We ran PBEsol on PdCoOSe (space group R3m) and found that its formation energy is -0.38 eV per atom.

We ran PET-OMat-S (machine-learned potential) on InCoFe2 (space group No. 123) and found that its formation energy is 0.17 eV per atom.

We ran PBE on Cd5PbTe6 (space group C2/m) and found that its formation energy is -0.30 eV per atom.

When ordered W0.375Mo0.625N (space group No. 25) (Pmm2 configuration, 44% heteroatomic pairs) is calculated with r2SCAN, the formation energy is -0.41 eV per atom.

When BiAuTe2 (space group No. 156) is calculated with PET-OMAD-S (machine-learned potential), the formation energy is 0.08 eV per atom.

When Co3Cu (space group P-3m1) is calculated with PET-OMat-S (machine-learned potential), the formation energy is 0.03 eV per atom.

When RhMgGe3 (space group No. 107) is calculated with PET-OMat-S (machine-learned potential), the formation energy is -0.20 eV per atom.

In experiments on YOF (R-3m), the formation enthalpy is -1235 kJ/mol, or -4.266 eV/atom (powder, 298 K, oxide melt drop solution calorimetry). When cubic YOF (space group No. 216) is calculated with r2SCAN, the formation energy is -4.21 eV per atom.

When ZrGeCl6 (space group No. 162) is calculated with LDA (remark: doubtful: it includes the strain energy of another functional's geometry), the formation energy is -1.56 eV per atom.

We ran r2SCAN on BaSrTi2O6 (space group P4mm) and found that its formation energy is -3.47 eV per atom.

When Sn4S3Se3Te2 (space group Pm) is calculated with PBE+D3(BJ), the formation energy is -0.34 eV per atom.

We ran PET-OMat-S+D3(BJ) (machine-learned potential) on BiSbTe2 (space group P3m1) and found that its formation energy is -0.16 eV per atom.